First-principles data

Calculations on otavite (CdCO3) (R-3c) with r2SCAN yield an enthalpy of formation of -1.5 eV per atom. Experiment gives it a formation enthalpy of -750.6 kJ/mol.
Calculations on Ca2P2Se6 (#148) with r2SCAN yield a mean atomic volume of 28 Å³/atom. Experiment gives Ca2P2Se6 (P21/c) a volume of 24.90 Å³/atom (diffraction).
Calculations on the (110) surface of thallium copper tungsten sulfide (TlCuWS4) (#82) with HSE06, with the vacuum from r2SCAN+rVV10 yield an IP_HSE06 of 5.62 eV and a depth of the HSE06 conduction band edge below the vacuum level at the most stable surface of 3.47 eV.
Calculations on InNiAsO6 (#163) with r2SCAN+rVV10 yield an enthalpy of formation of -1.5 eV per atom.
Calculations on HfNF (P21/c) with PBEsol yield a ρ_calc of 9.53 g/cm3.
With our DFT code (PBEsol), we obtain for Si: silicon with 1 C and 2 Si added, in charge state +2, structure 97178e a net change in energy since the start of 0.33 eV.
With PBE, we obtain for the (101) surface of potassium nickel sulfide (KNi2S2) (#139) an E_vac − E_F of 4.2 eV.
Calculations on AlN: AlN with 2 O added and 3 N removed, in charge state +2, structure 1f754c with our DFT code (PBEsol) yield a net change in energy since the start of -1.21 eV.
With our DFT code (PBE-D3), we obtain for BMe2Cl, 200 °C an energy of reaction on the oxide of -0.37 eV, a base-10 logarithm of the selectivity for oxide of -2.90 and a log10 hole-coating exposure (Pa·s) of 1.53.
Calculations on cesium sodium aluminum chloride (Cs2NaAlCl6) (#225) with r2SCAN+rVV10 yield an enthalpy of formation of -2.2 eV per atom.
Calculations on TaLi4O4F (#12) with r2SCAN+rVV10 yield a magnetic moment per atom of 0.0 Bohr magnetons per atom.
Calculations on palladium platinum tin phosphide (PdPt4SnP) (#123) with r2SCAN yield a ρ_calc of 15.58 g/cm3, a formation energy ΔE_cp relative to the most competing phases of 5 meV per atom, a cohesive energy per atom of 5.24 eV per atom and a DOS at E_F of 0.32 per eV per atom.
Calculations on Be-doped GaAs (10^20.1 cm⁻³) grown at 900 °C with an anion share of 0.56 with VASP (PBEsol with hybrid band edges) yield a log₁₀ of the free-hole density n_h in cm⁻³ of 20.06, an acceptor energy level of 0.0202 eV, a log₁₀ solid solubility (cm⁻³) of 20.31 and a supersaturation expressed as a chemical potential difference of -0.0665 eV.
Calculations on Hf2Br6Cl (#2) with HSE06 yield a calculated E_gap of 1.2 eV.
Calculations on ScRe2BC (Cmcm) with r2SCAN yield a formation energy ΔE_cp relative to the most competing phases of 40 meV per atom and a DOS at E_F of 0.31 per eV per atom.
With HSE06, we obtain for AcSi2P2N7 (#31) a calculated minimum vertical gap between the valence and conduction bands of 5.46 eV and a calculated band gap including spin-orbit coupling of 5.05 eV.
Calculations on barium rhodium tantalum oxide (Ba2RhTaO6) (#225) with HSE06 yield a calculated E_gap of 3.0 eV.
With r2SCAN, we obtain for MgNi2Ga (Fm-3m) a ρ_calc of 7.03 g/cm3, a formation energy ΔE_cp relative to the most competing phases of 41 meV per atom, a cohesive energy per atom of 3.76 eV per atom and a DOS at E_F of 0.56 per eV per atom.
With r2SCAN+rVV10, we obtain for nickel titanium sulfide (NiTi2S4) (#12) a magnetic moment per atom of 0.0 Bohr magnetons per atom.
With our DFT code (LDA), we obtain for the HfN-gated HfO2/SiO2 stack (t_HfO2 = 2.1 nm, t_SiO2 = 0.5 nm, Sc ×1 in cap plane, C ×1 and N ×2 in O plane) a V_T of 0.283 V, a log10(J_G) of -3.99 A/cm², a Q_ch/q of 7.18 10¹²/cm², an effective WF of 4.48 eV and a work of separation of 7.55 J/m².
With r2SCAN+rVV10, we obtain for AuScS2 (P63/mmc) a ρ_calc of 5.68 g/cm3 and a cohesive energy per atom of 4.91 eV per atom.
With r2SCAN, we obtain for TiWB4 (P6/mmm) a mean atomic volume of 9 Å³/atom.
With r2SCAN+U, we obtain for perovskite MoNaO3 a ρ_calc of 4.76 g/cm3, a formation energy ΔE_cp relative to the most competing phases of 80 meV per atom and a DOS at E_F of 0.21 per eV per atom.
With vdW-DF-cx, we obtain for actinium indium iodide (AcInI) (#164) an enthalpy of formation of -1.0 eV per atom.
With r2SCAN, we obtain for ZrGeSi2 (#63) a formation energy ΔE_cp relative to the most competing phases of 56 meV per atom and a DOS at E_F of 0.20 per eV per atom.
Calculations on barium scandium indium oxide (Ba2ScInO5) (#46) with r2SCAN yield a ρ_calc of 5.66 g/cm3, a formation energy ΔE_cp relative to the most competing phases of 25 meV per atom and a cohesive energy per atom of 5.60 eV per atom.
Calculations on cesium lanthanum rhodium arsenide (CsLaRh4As4) (#99) with r2SCAN+rVV10 yield a ρ_calc of 7.62 g/cm3, a cohesive energy per atom of 4.78 eV per atom and a DOS at E_F of 0.383 per eV per atom.
With r2SCAN+rVV10, we obtain for the (311) surface of actinium gold hydride (AcAuH2) (#225) an E_vac − E_F of 3.2 eV.
With r2SCAN, we obtain for CsAlSiO4 (F-43m) a r2SCAN-calculated ε_inf of 2.48.
With r2SCAN, we obtain for Mg2ScSbO6 (R3) a calculated E_gap of 4.6 eV.
With r2SCAN, we obtain for zinc aluminum fluoride (ZnAlF5) (#15) a calculated E_gap of 6.1 eV.
Calculations on Pb2LaF7 (I4) with r2SCAN yield an enthalpy of formation of -3.3 eV per atom.